ordered Sc0.5In0.5N (P-4m2), +0.75% uniaxial deformation along [001]
functional: r2SCAN
lattice parameter a: 3.505 Å
cell length c: 4.917 Å
mass density: 5.163 g/cc
mean nearest-neighbor separation: 2.124 Å
minimum first-shell coordination distance d_min of N: 2.107 Å
longest center-to-vertex distance in the N coordination polyhedron: 2.175 Å

Rb2NaGaI4 (P2/m), at 4 GPa
functional: r2SCAN
lattice parameter a: 7.923 Å
cell length b: 4.521 Å
cell length c: 8.276 Å
mass density: 4.547 g/cc
mean nearest-neighbor separation: 3.196 Å
minimum first-shell coordination distance d_min of I: 3.105 Å

ordered CdSnP1.5Sb0.5 (C2), biaxially strained by +1.5% in the (010) plane
functional: r2SCAN
lattice parameter a: 13.53 Å
cell length b: 5.957 Å
cell length c: 6.214 Å
mass density: 5.023 g/cc
mean nearest-neighbor separation: 2.590 Å
minimum first-shell coordination distance d_min of Cd: 2.585 Å

CN (Pnnm), -0.5% uniaxial deformation along [010]
functional: HSE06
lattice parameter a: 3.918 Å
cell length b: 5.236 Å
cell length c: 2.357 Å
mass density: 3.574 g/cc
mean nearest-neighbor separation: 1.422 Å
minimum first-shell coordination distance d_min of C: 1.422 Å
lab value: CN (Pnnm): a = 3.935 Å (single crystal, synchrotron single-crystal XRD, on the paper's own axes)